First-principles data

TaSi (Cmmm, No. 65) | PBE | volume 16 Å³/atom
NaCl-type HgS | CHGNet 0.3.0 (machine-learned potential) | bulk modulus 61 GPa [expt.: HgS (phase not stated): bulk modulus = 68.6 GPa]
ordered YSc₀.₅Ga₀.₅N₂ (R3̄m, No. 166) | PBE | lowest optical phonon at the zone centre (negative if imaginary) 65.34 cm⁻¹ | mean electronic relative permittivity 10.05
MoS₂, nanosheet, biaxial in-plane strain ε = +1.2% | PBEsol | lowest optical phonon at the zone centre (negative if imaginary) 281.7 cm⁻¹
Ga3AlSb4 (R3m) | LDA | formation energy -0.1 eV/atom
CuInS2 (P63/mmc) | SevenNet-0 (machine-learned potential) | elastic constant C44 3.78 GPa | Poisson's ratio (Hill average) 0.389
TaNb3Co8 (P-4m2) | MACE-MPA-0 (machine-learned potential) | volume 13 Å³/atom
ScBN₂ (P4/mmm, No. 123) | WC (remark: doubtful) | density of states within about 0.2 eV of the Fermi level 0.168 states/eV per atom
rutile SnO₂ (P4₂/mnm, No. 136) | rigid-ion Morse (force field) | volume 12 Å³/atom [expt.: volume = 11.91 Å³/atom (diffraction)]
Sr₃Fe₂O₅Br₂ (I4/mmm, No. 139), +1% biaxial strain parallel to (001) | PBE+D3(BJ) (remark: not the ground state) | density of states within about 0.4 eV of the Fermi level 0.329 states/eV per atom | spin polarisation near the Fermi level -23.91 % | largest spin moment on one atom 3.042 μB | energy relative to the unstrained cell 1.708 meV/atom | mean in-plane stress, positive in tension 1.623 GPa [expt.: unstrained Sr3Fe2O5Br2 (I4/mmm): ordered moment = 4.08 μB (for Fe, 4 K, neutron powder diffraction)]
Ta₂O₅ (Cmmm, No. 65), Cmmm symmetry prior to relaxation | PBEsol | calculated smallest direct gap 2.511 eV [expt.: Ta2O5 (Amm2): band gap = 4.0 eV (powder, diffuse reflectance)]
ordered SnS₁.₅Se₀.₅ (P3m1, No. 156) | r²SCAN (remark: doubtful: it includes the strain energy of another functional's geometry) | formation energy -0.1 eV/atom